DFT results

PBEsol predicts that Ba1 Mo2 O4 (I4₁/amd) (with the lattice vectors of CaMo₂O₄) has an average nearest-neighbor distance ⟨dNN⟩ of 2.090 Å and an average nearest-neighbor distance at the 4-coordinate Ba site of 2.346 Å.
r2SCAN gives NaLiV2Se3S (C2/m) (-1.5% biaxial strain in the (001) plane) a calculated direct band gap of 0.638 eV.
PBEsol gives Cd5SeTe4 (I-4m2) a formation enthalpy of -0.41 eV atom⁻¹.
LDA predicts that Al2 Cr1 Ni3 (Cmmm) (spin spiral, turn angle 120°) (remark: doubtful) has an energy relative to the ferromagnetically initialized state of 92.35 meV per Cr atom.
r2SCAN gives Co2 In2 Sb1 Sn1 (R3m) a ρ_calc of 8.423 g/cm³, an average nearest-neighbor distance ⟨dNN⟩ of 2.629 Å, a length of lattice vector a of 4.327 Å, a cell parameter along the c axis of 21.45 Å and an average nearest-neighbor distance at the 8-coordinate Co site of 2.661 Å.
HSE06 predicts that Ni2 Si1 (Pnma) (biaxial ε∥ = -1.5%, (100) plane) has a calculated band gap of 0.00 eV. Experimentally, unstrained Ni2 Si1 (Pnma) has a band gap of 0 eV (metallic, no gap).
r2SCAN gives C2 Ge1 Si4 (R3m) (biaxial ε∥ = +1.5%, (0001) plane) an electronic density of states near the Fermi level (within about 0.4 eV) of 0.141 states/eV per atom and a mean in-plane stress σ∥ (positive = tensile) of 2.935 GPa.
HSEsol gives Mg1 Se2 Te4 Zn5 (P3m1) a calculated band gap of 1.62 eV.
HSE06 gives Cd1 Hg1 Pb2 Se4 (P3m1) a formation enthalpy of -0.46 eV atom⁻¹.
BLYP predicts that Ni3Sn (P63/mmc) has a calculated band gap of 0.00 eV. In experiments on it, the band gap is 0 eV (a metal, no gap).
SevenNet-l3i5 (machine-learned potential) gives F2 O1 Pu2 S1 (P-4m2) (67% unlike-species pairs, P-4m2 ordering) an energy relative to the P-4m2 ordering with 33% unlike pairs of -115.1 meV atom⁻¹.
LAK gives ordered Zr₀.₇₅Ti₀.₂₅S₂ (P-43m) an average volume per atom of 20.9 Å^3/atom.
r2SCAN predicts that Hf2 N4 Sc3 (R-3m) (under uniaxial strain of -0.5% in the [0001] direction) has an average volume per atom of 12.9 Å^3/atom.
MS2 gives CuAlSnSe4 (Imma) (remark: doubtful) a mh* (harmonic average over directions) of 0.595 m_0.
rVV10 predicts that C₁₈H₁₄O₂S₂ (P-1) (at a pressure of 1 GPa) (remark: without LO-TO splitting) has a highest optical phonon frequency at Γ of 3133 1/cm.
PBEsol predicts that Ag1 Hf3 Mn2 (P4/mmm) has a 589 nm reflectivity of 55.46 %, a RI at 589 nm of 3.975, a k (589 nm) of 3.309 and a RI at 193 nm of 1.294.
HSE06 gives Al3 Cu1 Ti2 W10 (Fmm2) an electronic density of states near the Fermi level (within about 0.4 eV) of 0.586 states/eV per atom.
r2SCAN predicts that β-TaNO (P21/c) has an average volume per atom of 10.7 Å^3/atom. When TaNO (P21/c) is measured, the volume is 10.66 Å³/atom (diffraction).
SOGGA11 gives Hf3 Nb1 Rh12 (Im-3m) an electronic density of states near the Fermi level (within about 0.4 eV) of 0.844 states/eV per atom.
LDA gives Hf3 Sn1 (Pm-3m) an average volume per atom of 20.3 Å^3/atom.
PET-OMat-S (machine-learned potential) gives Sc2CrAu9 (P4/mmm) a VRH shear modulus G of 15.56 GPa, a Young's modulus (Voigt–Reuss–Hill average) of 44.82 GPa, an elastic stiffness c11 of 144.2 GPa, an elastic stiffness c12 of 117.4 GPa, an elastic stiffness c13 of 112.7 GPa and an elastic stiffness c33 of 146.2 GPa.
r2SCAN predicts that Be1 Se7 Zn6 (R3m) has a Debye characteristic temperature from elastic data of 294.4 K.
PBEsol gives Zr3InN (Pm-3m) (-3% uniaxial strain along [001], other dimensions held) a stress along the uniaxial loading direction (positive for tension) of -6.174 GPa.
r²SCAN-L predicts that Cd3 Ga5 Mg1 (Fmm2) has an electronic density of states near the Fermi level (within about 0.2 eV) of 0.368 states/eV per atom.
r2SCAN gives As1 Be1 Na1 (P6₃/mmc) (biaxial ε∥ = +1%, (10-10) plane) (remark: without LO-TO splitting) a highest optical phonon frequency at Γ of 578 1/cm.
r2SCAN predicts that Hf3 N2 Ta2 Zr3 (Fmmm) has an electronic density of states near the Fermi level (within about 0.2 eV) of 0.554 states/eV per atom.
PET-MAD-S 1.6+D3(BJ) (machine-learned potential) gives Na4 Sb2 Zn1 (R-3m) a lowest ω_opt(Γ) (< 0 if imaginary) of 14.51 1/cm.
LDA gives a sheet of Ge2Bi2Se5 (+1% biaxial strain in its plane) a mh* (harmonic average over directions) of 0.723 m_0, an E_strain of 1.433 meV atom⁻¹ and an avg. in-plane σ2D (tension > 0) of 1.587 N/m.
r²SCAN+rVV10 gives TiMo3Se2Te6 (P3m1) (-1% biaxial strain in the (0001) plane) a strain perpendicular to the (0001) plane of 0.531 %.
r2SCAN predicts that Ag2 Al9 Cu4 (C2/m) has an electronic density of states near the Fermi level (within about 0.4 eV) of 0.302 states/eV per atom and an energy relative to the C2 ordering of 3.637 meV atom⁻¹.
HSE06 predicts that Cd3 Mg1 S2 Te2 (R3m) has an average volume per atom of 29.6 Å^3/atom.
HSE06+D3 gives delta-GaSe (P63mc) (-2.4% uniaxial strain along [1-100]) a mean transverse strain ε_trans of 0.744 %.